{"compound": "monoclinic NdTaO₄", "space_group": "P2₁/c", "method": "DFT (r2SCAN)", "C46 [GPa]": -2.0}
{"compound": "MnGeBr4", "space_group": "C2/m", "method": "r²SCAN+U+rVV10", "C46 [GPa]": -1.0}
{"compound": "monoclinic Sr₂PdTeO₆", "space_group": "C2/m", "method": "DFT (r2SCAN)", "C46 [GPa]": 7.7}
{"compound": "La7RhPt4", "space_group": "Cm", "method": "DFT (r2SCAN)", "C46 [GPa]": 1.8}
{"compound": "chalcopyrite BeSnAs₂", "method": "DFT (r2SCAN)", "C11 [GPa]": 113, "C12 [GPa]": 47.4, "C13 [GPa]": 44.4, "C33 [GPa]": 113, "C44 [GPa]": 57.0, "C66 [GPa]": 59.7}
{"compound": "rhombohedral ordered In₀.₂Ga₀.₈Sb", "space_group": "R3m", "method": "r²SCAN+rVV10", "C11 [GPa]": 99.0, "C12 [GPa]": 31.5, "C13 [GPa]": 26.6, "C33 [GPa]": 109, "C44 [GPa]": 27.5, "C14 [GPa]": -8.3}
{"compound": "triclinic C₂₂H₃₂N₂O₅", "space_group": "P1", "method": "r²SCAN+rVV10", "C11 [GPa]": 32.4, "C12 [GPa]": 3.4, "C13 [GPa]": 5.6, "C22 [GPa]": 20.4, "C23 [GPa]": 7.4, "C33 [GPa]": 15.2}
{"compound": "orthorhombic AgF₂", "method": "DFT (r2SCAN)", "C11 [GPa]": 77.3, "C12 [GPa]": 53.7, "C13 [GPa]": 45.2, "C22 [GPa]": 113, "C23 [GPa]": 39.3, "C33 [GPa]": 62.9}
{"compound": "cubic ordered LaIn₀.₁₂₅Al₀.₈₇₅O₃", "space_group": "Pm3̄m", "method": "DFT (r2SCAN)", "C11 [GPa]": 357, "C12 [GPa]": 128, "C44 [GPa]": 141}
{"compound": "orthorhombic Ta₆NbRu₅", "space_group": "Immm", "method": "DFT (r2SCAN)", "C44 [GPa]": 87.5, "C55 [GPa]": 125, "C66 [GPa]": 97.5}
{"compound": "rhombohedral RbBiF₆", "space_group": "R3̄", "method": "DFT (r2SCAN)", "C11 [GPa]": 38.5, "C12 [GPa]": 11.4, "C13 [GPa]": 4.9, "C33 [GPa]": 36.1, "C44 [GPa]": 5.6, "C14 [GPa]": -0.8}
{"compound": "β′-MgAg", "expt.": "C11 83.8 GPa (single crystal, 300 K, ultrasonic pulse-echo), C12 56.35 GPa (beta', single crystal, 300 K), C44 51.7 GPa (beta', single crystal, 77 K)", "method": "DFT (r2SCAN)", "C11 [GPa]": 90.0, "C12 [GPa]": 61.2, "C44 [GPa]": 54.8}
{"compound": "hexagonal Sc₃RhAl₃Ge₂", "space_group": "P6̄2m", "method": "DFT (r2SCAN)", "C11 [GPa]": 206, "C12 [GPa]": 56.0, "C13 [GPa]": 70.9, "C33 [GPa]": 212, "C44 [GPa]": 102}
{"compound": "hexagonal YNi₂Ir₃", "space_group": "P6/mmm", "method": "DFT (r2SCAN)", "C11 [GPa]": 359, "C12 [GPa]": 183, "C13 [GPa]": 144, "C33 [GPa]": 398, "C44 [GPa]": 101}
{"compound": "monoclinic Sr₂Pd₂Ga₃", "space_group": "C2/m", "method": "DFT (r2SCAN)", "C44 [GPa]": 51.4, "C55 [GPa]": 29.8, "C66 [GPa]": 19.3, "C15 [GPa]": -8.9, "C25 [GPa]": 1.1, "C35 [GPa]": 24.3}
{"compound": "SrPd2Zn5", "space_group": "Immm", "method": "DFT (r2SCAN)", "C11 [GPa]": 85.0, "C12 [GPa]": 45.9, "C13 [GPa]": 48.4, "C22 [GPa]": 107, "C23 [GPa]": 54.7, "C33 [GPa]": 88.5}
{"compound": "tetragonal Nb₅VMo₄", "space_group": "P4/mmm", "method": "DFT (r2SCAN)", "C11 [GPa]": 347, "C12 [GPa]": 114, "C13 [GPa]": 127, "C33 [GPa]": 334, "C44 [GPa]": 43.2, "C66 [GPa]": 48.7}
{"compound": "monoclinic V₁₁CrB₈", "space_group": "P2/m", "method": "DFT (r2SCAN)", "C44 [GPa]": 235, "C55 [GPa]": 208, "C66 [GPa]": 235, "C15 [GPa]": 1.8, "C25 [GPa]": 0.0, "C35 [GPa]": -1.8}
{"compound": "Mn(SO4)2", "space_group": "R3", "method": "r²SCAN+U", "C11 [GPa]": 104, "C12 [GPa]": 13.8, "C13 [GPa]": 32.1, "C33 [GPa]": 87.4, "C44 [GPa]": 38.7, "C14 [GPa]": -8.4}
{"compound": "orthorhombic Y₃Zn₂Ga₇", "space_group": "Cmmm", "method": "DFT (r2SCAN)", "C44 [GPa]": 56.0, "C55 [GPa]": 57.7, "C66 [GPa]": 56.1}
{"compound": "orthorhombic Ag₃BiTe₄", "space_group": "Pmn2₁", "method": "r²SCAN+rVV10", "C11 [GPa]": 52.1, "C12 [GPa]": 38.9, "C13 [GPa]": 31.5, "C22 [GPa]": 51.2, "C23 [GPa]": 32.8, "C33 [GPa]": 54.1}
{"compound": "filled skutterudite NdOs₄Sb₁₂", "method": "DFT (r2SCAN)", "C11 [GPa]": 223, "C12 [GPa]": 53.5, "C44 [GPa]": 47.8}
{"compound": "tetragonal NbNiRhPt", "space_group": "I4̄m2", "method": "DFT (r2SCAN)", "C11 [GPa]": 343, "C12 [GPa]": 218, "C13 [GPa]": 204, "C33 [GPa]": 378, "C44 [GPa]": 127, "C66 [GPa]": 174}
{"compound": "monoclinic BaMn₂O(PO₄)₂", "space_group": "C2", "method": "r²SCAN+U", "C46 [GPa]": 10.9}